Calculated properties

When Co2LaP2 (I4/mmm) is measured, the net moment is 0.184 μB/atom (at 2 K, from Arrott plots of the magnetisation, on a single crystal). DFT (PBE) predicts that ThCr2Si2-type Co₂LaP₂ has a magnetic moment of 0.2 μ_B/atom.

DFT (PBE) predicts that CrHfN₃Ti [P3m1] (remark: not the ground state) has a magnetic moment of 0.3 μ_B/atom.

DFT (PBE) gives C₂In₂Mn₃Re₃ [Pmmm] (remark: not the ground state) a magnetic moment of 0.7 μ_B/atom.

DFT (PBE) predicts that BCr₃Re₂ [P4₁32] has a magnetic moment of 0.0 μ_B/atom.

Experimentally, Ba2FeMoO6 (Fm-3m) has a saturation moment per atom of 0.39 μB (powder, 5 K, SQUID magnetometry at 5 T). LDA+U gives double perovskite barium iron molybdate [Fm3̄m] a magnetic moment of 0.4 μ_B/atom.

r2SCAN meta-GGA gives Na4CuPdF8 [P-1] (-1.2% biaxial strain in the (001) plane) a magnetic moment of 0.1 μ_B/atom.

DFT (PBEsol) gives Al₂La₃O₉Ti [P4/mmm] (+3% (001) biaxial strain, out-of-plane dimension fixed) a magnetic moment of 0.0 μ_B/atom.

PBE+U predicts that CrFeO₃ [R3̄] has a magnetic moment of 0.4 μ_B/atom.

DFT (PBEsol) predicts that CoNiRu₂ [P6̄m2] (lattice parameters set to MoRu₂Co values) has a magnetic moment of 0.2 μ_B/atom.

DFT (PBE) gives Co₅FePt₆ [Cmmm] (biaxially strained by -1.5% in the (001) plane) a magnetic moment of 1.2 μ_B/atom.

r2SCAN meta-GGA predicts that B₂FeNi [I4̄m2] has a magnetic moment of 0.4 μ_B/atom.

Experiment gives unstrained Ni3Fe (Pm-3m) a saturation moment per atom of 1.183 μB (magnetic induction). DFT (PBEsol) predicts that Ni3Fe [I4/mmm] (-2.4% biaxial strain in the (001) plane) has a magnetic moment of 1.1 μ_B/atom.

DFT (PBE) predicts that LuYCo4 [F-43m] has a magnetic moment of 0.6 μ_B/atom.

As measured, BiFeO3 (perovskite) has a saturation moment per atom of 0.01 μB (in a saturating field, 5 K, weak ferromagnetism of canted antiferromagnet, epitaxial film, SQUID magnetometry). DFT (PBE) predicts that rhombohedral BiFeO3 [R3c] (+3% biaxial strain in the (0001) plane) has a magnetic moment of 0.0 μ_B/atom.

DFT (PBEsol) gives CrBiMoSb3 [Pm] (+2.4% uniaxial strain along [100], other dimensions held) a magnetic moment of 0.6 μ_B/atom.

DFT (PBEsol) gives MnP-type FeP [Pnma] (+3% biaxial strain in the (010) plane, other dimensions held) a magnetic moment of 0.0 μ_B/atom.

DFT (PBEsol) gives CoNiPt₂ [Pmmm] (biaxially strained by +3% in the (100) plane) a magnetic moment of 0.8 μ_B/atom.

DFT (PBEsol) predicts that Ni6GaAl [P4/mmm] has a magnetic moment of 0.2 μ_B/atom.

DFT (PBE) gives VSnS4 [Cmmm] a magnetic moment of 0.2 μ_B/atom.

r2SCAN meta-GGA gives CuFe₂Ni₅ [Pmmm] (+1% (001) biaxial strain, out-of-plane dimension fixed) a magnetic moment of 1.2 μ_B/atom.

When FePt (P4/mmm) is measured, the saturation moment per atom is 1.7 μB (magnetization). DFT (PBEsol) gives FePt [Pm3̄m] (remark: not the ground state) a magnetic moment of 1.7 μ_B/atom.

Measurements on unstrained Cu2MnSn (Fm-3m) find a saturation moment per atom of 1.02 μB (printed as average moment per Mn atom). DFT-LDA gives Cu₂MnSn [Cmcm] (-2.25% (100) biaxial strain, out-of-plane dimension fixed) a magnetic moment of 0.9 μ_B/atom.

TPSS gives Li2MnF5 [C2/c] (+2% uniaxial strain along [010]) (remark: not the ground state) a magnetic moment of 0.5 μ_B/atom.

BLYP gives nickel oxide [R3̄m] (biaxially strained by +3% in the (0001) plane) a magnetic moment of 0.0 μ_B/atom.

LAK gives fluorite terbium dioxide a magnetic moment of 2.3 μ_B/atom.

DFT-LDA predicts that CoPdRu₂ [P4/mmm] (remark: doubtful) has a magnetic moment of 0.3 μ_B/atom.

LAK predicts that Fe₇Pt [Im3̄m] (lattice parameters set to Fe₇Co values) has a magnetic moment of 2.5 μ_B/atom.

DFT (PBE) gives KNiO₉P₃ [R3] (+1.5% (112̄0) biaxial strain, out-of-plane dimension fixed) a magnetic moment of 0.1 μ_B/atom.

PBE+U predicts that F₆LiMnSr [Cc] has a magnetic moment of 0.4 μ_B/atom.

optB88-vdW gives YMn6Sn6 [P6/mmm] a magnetic moment of 0.9 μ_B/atom.

DFT-LDA gives MnCoNi2 [Pmmm] (-1.6% biaxial strain in the (001) plane) (remark: not the ground state) a magnetic moment of 0.7 μ_B/atom.

r2SCAN meta-GGA gives MoPdSi [F4̄3m] a magnetic moment of 0.7 μ_B/atom.